We ran r2SCAN+D3(BJ) on trigonal As5P3 in P3m1, #156 (uniaxial strain ε = +2% along [11-20]) and found that its volume is 23.4 Å³ per atom.

We ran GGA-PBEsol on orthorhombic TiNbMo6 in Amm2, #38 and found that its volume is 15.5 Å³ per atom.

We ran GFN1-xTB (tight binding) on orthorhombic PbTi2O5 in Pmmn, #59 (at 3 gigapascals) and found that its volume is 10.4 Å³ per atom.

We ran PBEsol+D3(BJ) on InTe-II and found that its volume is 27.9 Å³ per atom. Experiment gives InTe (Fm-3m) a volume of 29.22 Å³/atom (diffraction).

When monoclinic KLa2NbO6 in C2/m, #12 is calculated with MACE-MPA-0 (machine-learned potential), the volume is 16.2 Å³ per atom.

When rhombohedral SrSnO3 in R-3, #148 is calculated with HSE, the volume is 14.7 Å³ per atom. Experiment gives SrSnO3 (Pnma) a volume of 13.13 Å³/atom (diffraction).

We ran HSE on rhombohedral TlAlNAs in R3m, #160 and found that its volume is 18.8 Å³ per atom.

We ran PET-OMAD-S (machine-learned potential) on tetragonal CaAg2In in P4/mmm, #123 and found that its volume is 21.4 Å³ per atom.